DFT results

r²SCAN+D3(BJ)-ATM gives MgS (magnesium monosulfide) [P6₃mc, no. 186] (remark: without LO-TO splitting) a highest phonon wavenumber at q = 0 (without LO–TO splitting) of 408 cm-1. When MgS (Fm-3m) is measured, the highest zone-centre phonon is 240 cm⁻¹ (infrared spectroscopy).

MACE-MPA-0 (machine-learned potential) gives CoPtRuMn [P4mm, no. 99] (remark: not the ground state) a formation enthalpy of 0.0 eV per atom.

PET-OMat-S (machine-learned potential) predicts that AlNiCo₂ [Pmmm, no. 47] has a lowest zone-center optical phonon frequency (negative if imaginary) of 201.0 cm-1.

r²SCAN+D3(BJ) predicts that PtSeTe [P3m1, no. 156] (P3m1 atomic arrangement with 75% mixed pairs) has a V/N of 22 A^3/atom.

DFT (PBE) gives Rh2O3(II)-type gallium sesquioxide (biaxially strained by +2.4% in the (001) plane) (remark: doubtful) a hole effective mass (harmonic mean over directions) of 1.369 m0.

GFN1-xTB (tight binding) predicts that Ti₃GeO₈ [P3m1, no. 156] (biaxially strained by -1% in the (112̄0) plane) (remark: doubtful: the cells may differ in a second way, such as a distortion that only some of them made, so their differences needn't come from the stated change) has an electron effective mass m* of 4.21 m0.

DFT-LDA predicts that In2Ga2AlN5 [R3m] has an electron effective mass m* of 0.26 m0.

r2SCAN meta-GGA predicts that calcite-type iron(II) carbonate (-3% uniaxial strain parallel to [11̄00]) has a magnetic moment per atom of 0.8 μB per atom.

WC predicts that Sn₄Au₂NiCo [C2/m, no. 12] (biaxially strained by -3% in the (001) plane) has a density of states N(E) averaged over approximately EF ± 0.2 eV of 0.496 states/eV per atom, a strain energy Es of 16.53 meV atom⁻¹ and an average in-plane stress (σxx + σyy)/2 (tensile > 0) of -4.557 GPa.

MACE-MPA-0 (machine-learned potential) predicts that Ta₂LuLaO₈ [C2, no. 5] has a lowest zone-center optical phonon frequency (negative if imaginary) of 86.78 cm-1.

SevenNet-0 (machine-learned potential) predicts that hexagonal BaTiS3 [P63/mmc] (at 3 GPa) has a V/N of 22 A^3/atom. Measurements on BaTiS3 (P63/mmc) at ambient pressure find a volume of 22.92 Å³/atom (diffraction).

DFT (PBE) predicts that BaCa4Si3 [P4/mmm] (remark: without LO-TO splitting) has a highest phonon wavenumber at q = 0 (without LO–TO splitting) of 345 cm-1.

SCAN predicts that In₂Fe₃ [R3̄m, no. 166] has a density of states N(E) averaged over approximately EF ± 0.2 eV of 0.820 states/eV per atom, a spin polarization ratio near the Fermi energy of -56.64 % and a maximum local spin moment of 2.586 Bohr magnetons.

PET-OMat-S (machine-learned potential) gives Al₂CuCo [P4/mmm, no. 123] a B0 of 140 GPa.

DFT (PBE) predicts that InAuO₃ [C2/c, no. 15] (biaxially strained by -2% in the (010) plane) has an a-axis lattice constant of 4.022 Å, a unit cell dimension b of 11.02 Å, a cell length c of 6.546 Å, a mass per unit volume of 8.638 g/cc, a shortest In–neighbor distance in the first coordination shell of 2.161 Å and a longest In bond length in the first coordination shell of 2.360 Å.

PET-OMAD-S (machine-learned potential) gives Si5Ge7 [P3] (remark: without LO-TO splitting) a highest phonon wavenumber at q = 0 (without LO–TO splitting) of 458 cm-1.